Calculations on ordered Ge$_{0.25}$Si$_{0.75}$O$_2$ (space group P3) (pressurized to 3 GPa) with rigid-ion Morse (force field) yield a volume of 16 Å³ per atom.
Calculations on Al$_2$In$_4$P$_3$Sb$_3$ (space group Cm) with LDA yield a volume of 27 Å³ per atom.
With PBEsol, we obtain for A-type Lu$_2$O$_3$ (space group P-3m1) ((0001) biaxial strain, ε = +1.5%) a lowest optical phonon at the zone centre (negative if imaginary) of 101.2 cm⁻¹.
With PBE+D3(BJ), we obtain for 4H-GaN (space group P63mc) (started as P63mc) a calculated band gap of 1.3 eV. Measurements on GaN (hexagonal, P63mc) find a band gap of 3.44 eV (298 K).
With PBEsol, we obtain for ZnCd$_3$S$_3$Se (space group R3m) ((10-10) biaxial strain, ε = +0.8%) a volume of 24 Å³ per atom.
Calculations on GaLaSrO$_4$ (space group I4mm) with PBE yield an energy of formation of -2.8 eV per atom.
Calculations on Co3Rh (space group P-6m2) with WC yield a calculated band gap of 0.0 eV.
With PBE, we obtain for SiO$_2$ (space group I-4) a volume of 16 Å³ per atom. In the lab, SiO2 (P3221) shows a volume of 12.54 Å³/atom (diffraction).
With HSE06@PBE, we obtain for MoWLi$_{12}$N$_8$ (space group P-4m2) a calculated band gap of 4.2 eV.
With PBE, we obtain for B2 CdSc (space group Pm-3m) (remark: doubtful) a density of states within about 0.4 eV of the Fermi level of 0.954 states/eV per atom.
With PBEsol, we obtain for ordered MoS$_{0.5}$Se$_{1.5}$ (space group P3m1) (remark: doubtful: it includes the strain energy of another functional's geometry) an energy of formation of -0.8 eV per atom.
Calculations on ordered In$_{0.4}$Ga$_{0.6}$Sb (space group R3m) with MACE-MPA-0 (machine-learned potential) yield a volume of 32 Å³ per atom.
Calculations on TaMoN2 (space group Imm2) with PBEsol yield a density of states within about 0.2 eV of the Fermi level of 0.354 states/eV per atom and a mean Fermi velocity of 4.908 10⁵ m/s.
With WC, we obtain for Ag$_2$K$_2$SeTe (space group P4mm) (remark: doubtful: it includes the strain energy of another functional's geometry) an energy of formation of -0.6 eV per atom.
With GW (G0W0@PBE), we obtain for antifluorite Li2Te (space group Fm-3m) a calculated smallest direct gap of 4.641 eV.
With PBE, we obtain for CdMn$_4$O$_8$ (space group C2/m) a density of 4.686 g/cm³, a mean distance to the nearest neighbour of 1.962 Å, a lattice constant a of 10.01 Å, a lattice constant b of 5.856 Å, a lattice constant c of 6.482 Å and a β of the conventional cell of 120.8 °.
Calculations on Ti$_2$PbSrO$_6$ (space group Pmm2) (under +3% shear between [001] and [100]) with r2SCAN (remark: doubtful) yield a mean electron mass of 0.78 electron masses.
With TPSS, we obtain for NbSnSr$_2$O$_6$ (space group P4/mmm) a density of states within about 0.2 eV of the Fermi level of 0.329 states/eV per atom.
Calculations on NiAs-type PtBi (space group P63/mmc) with PBEsol (remark: without LO-TO splitting) yield a top optical phonon of 172 cm⁻¹.
With PBE+D3(BJ), we obtain for AgSbF$_2$Br$_2$ (space group P4mm) ((001) biaxial strain, ε$_∥$ = +1%, ε$_⊥$ = 0) a mean distance to the nearest neighbour of 2.490 Å, a shortest distance from Sb to its first shell of neighbours of 2.169 Å and a longest distance from Sb to its first shell of neighbours of 2.169 Å.
Calculations on Rb2CuSbCl6 (space group P-3m1) with revPBE yield a calculated smallest direct gap of 1.886 eV.
With PBEsol, we obtain for Li2TaNbO6 (space group R-3) (+2.4% biaxial strain in the (0001) plane, other dimensions held) an energy relative to the unstrained cell of 10.66 meV/atom and a mean in-plane stress, positive in tension of 6.817 GPa.
With r2SCAN, we obtain for VTa$_5$N$_6$ (space group P-6) (uniaxial strain ε = +0.5% along [1-100]) a density of states within about 0.4 eV of the Fermi level of 0.155 states/eV per atom, an energy relative to the unstrained cell of 0.337 meV/atom and a uniaxial stress, positive in tension of 2.190 GPa.
With HSE06@PBE, we obtain for CuPt-ordered Ga2PAs (space group R3m) a calculated band gap of 1.8 eV. In experiments on Ga2PAs (alloy, F-43m), the band gap is 2.0 eV (300 K).